Calculated properties

crystal & space group & case & method & result & observed \\
\hline
Sr$_{2}$Zn$_{3}$Si & Fmmm & - & Meep, on r²SCAN & wire grid polarizer contrast ratio at 248 nm 18.6 dB; transmittance of the wire-grid polariser at a wavelength of 248 nm 42 % & - \\
AgHg$_{2}$GaS$_{4}$ & Pmn2$_{1}$ & - & r²SCAN+rVV10 & shear modulus G 16 GPa; E-modulus 44 GPa & - \\
VFe$_{6}$Ge(0001) & R$\bar{3}$m & - & DFT-r2SCAN & electron work function 4.72 eV & - \\
dialuminum triselenide & R$\bar{3}$m & - & HSE06+D3 & average volume per atom 20.3 Å³/atom & Al2Se3 (Cc): volume 24.63 Å³/atom (diffraction) \\
SrCdZn$_{2}$S$_{4}$ & I$\bar{4}$2m & - & DFT-r2SCAN & crystallographic density D$_{x}$ 3.89 g cm⁻³; signed distance to the hull of all other phases (positive above) 163 meV atom⁻¹; E$_{coh}$ 3.34 eV per atom & - \\
Ho3Ni6Al2 & Im-3m & - & DFT-r2SCAN & average volume per atom 15.6 Å³/atom & volume 15.96 Å³/atom (diffraction) \\
calcium nickel nitride & P4$_{2}$/mmc & - & DFT-r2SCAN & average volume per atom 14.6 Å³/atom & volume 14.98 Å³/atom (diffraction) \\
CaMg$_{3}$SiN$_{4}$ & I4$_{1}$/a & temperature: 300, mass of: Ca, mass: 87.6 & Boltzmann equation in r²SCAN, with Ca's mass set to 87.6 & r2SCAN Boltzmann-transport lattice thermal conductivity κ$_{lat}$ at 300 K, averaged over x, y and z, with the mass of one element artificially changed 3.67 W m⁻¹ K⁻¹; maximum directional κ$_{L}$ at 300 K from the r2SCAN phonon Boltzmann transport equation with one element's mass modified 3.70 W m⁻¹ K⁻¹; minimum over directions of the lattice thermal conductivity κ$_{l}$ at 300 K from r2SCAN Boltzmann transport with mass substitution on one element 3.60 W m⁻¹ K⁻¹; κ$_{L}$,max/κ$_{L}$,min at 300 K (r²SCAN, BTE, mass of one element modified) 1.03; direction-averaged κ$_{L}$ at 300 K without isotope scattering (r2SCAN phonon BTE, modified atomic mass for one element) 3.71 W m⁻¹ K⁻¹; mean relative phonon linewidth at 300 K (BTE, r2SCAN, one element's mass changed) 1.54 % & - \\